| formula | symmetry | case | method | volume per atom [Å3/atom] | experimental value |
|---|---|---|---|---|---|
| CsLiHg2S3 | Pmm2 | - | r2SCAN+rVV10 | 25.7 | - |
| ScRu₂ | Fd3̄m | - | DFT-PBE | 16.4 | - |
| CrRu₂Be | Fm3̄m | - | DFT-r2SCAN | 11.8 | - |
| NbVTcGa | F4̄3m | - | DFT-r2SCAN | 15.1 | - |
| RbSc₂HTe₂ | P4/mmm | - | r2SCAN+rVV10 | 26.6 | - |
| Mo2ZnN | P-6m2 | - | DFT-r2SCAN | 12.6 | - |
| silicon telluride | P3̄1m | - | r2SCAN+rVV10 | 33.0 | - |
| ZnThWO₆ | Cm | - | DFT-r2SCAN | 13.7 | - |
| Tl2MnPdCl6 | P4/mbm | - | r2SCAN+U | 24.6 | - |
| LiMgAgC4 | P2/c | - | DFT-r2SCAN | 17.3 | - |
| Ba₃Ca₂Cl₉ | I4̄m2 | - | r2SCAN+rVV10 | 31.0 | - |
| ScFeH₄ | P4/mmm | - | DFT-r2SCAN | 7.4 | - |
| Sr2CoFeO6 | R-3m | - | DFT-r2SCAN | 11.4 | - |
| Fe₂CrVO₆ | R3 | - | DFT-r2SCAN | 9.9 | - |
| LiMgGaH6 | C2 | - | DFT-r2SCAN | 10.5 | - |
| ZnMnO₃ | R3c | - | r2SCAN+U | 9.5 | - |
| orthorhombic lithium iron(II) chloride | Imma | - | r2SCAN+U | 20.0 | - |
| Eu2ZrNb2O10 | C2/c | - | DFT-r2SCAN | 12.5 | - |
| Bi₂Sn₂Se₅ | P3̄m1 | - | r2SCAN+rVV10 | 28.1 | - |
| CsCaAlF₆ | F4̄3m | - | DFT-r2SCAN | 15.9 | - |
| half-Heusler LiMgBi | F4̄3m | - | DFT-r2SCAN | 25.8 | - |
| Bi | I4/mcm | - | r2SCAN+rVV10 | 32.1 | Bi (R-3m): volume 35.38 Å³/atom (diffraction) |
| Sc4Pt7Ga6 | R3m | - | DFT-r2SCAN | 17.2 | - |
| lutetium oxyhydride | P4/nmm | - | DFT-r2SCAN | 12.7 | - |
| TlBiPo₂ | Fd3̄m | - | r2SCAN+rVV10 | 36.4 | - |
| LiH₅TeO₆ | P1 | spin polarisation off | r2SCAN+rVV10 | 8.4 | - |
| SrBiO₂I | Cmcm | - | r2SCAN+rVV10 | 22.7 | volume 22.80 Å³/atom (diffraction) |
| double perovskite Sr₂ScIrO₆ | - | - | DFT-r2SCAN | 12.7 | - |
| Fe₃Pt | Pm3̄n | spin polarisation off | DFT-PBE | 11.9 | Fe3Pt (Pm-3m): volume 12.97 Å³/atom (diffraction) |
| Fe₂VO₃F₃ | P1 | - | r2SCAN+U | 10.8 | - |
| TiIr₃Te₆ | P3̄1c | - | DFT-r2SCAN | 24.0 | - |
| lithium zirconium nitride | P3̄m1 | - | DFT-HSE06 | 10.0 | - |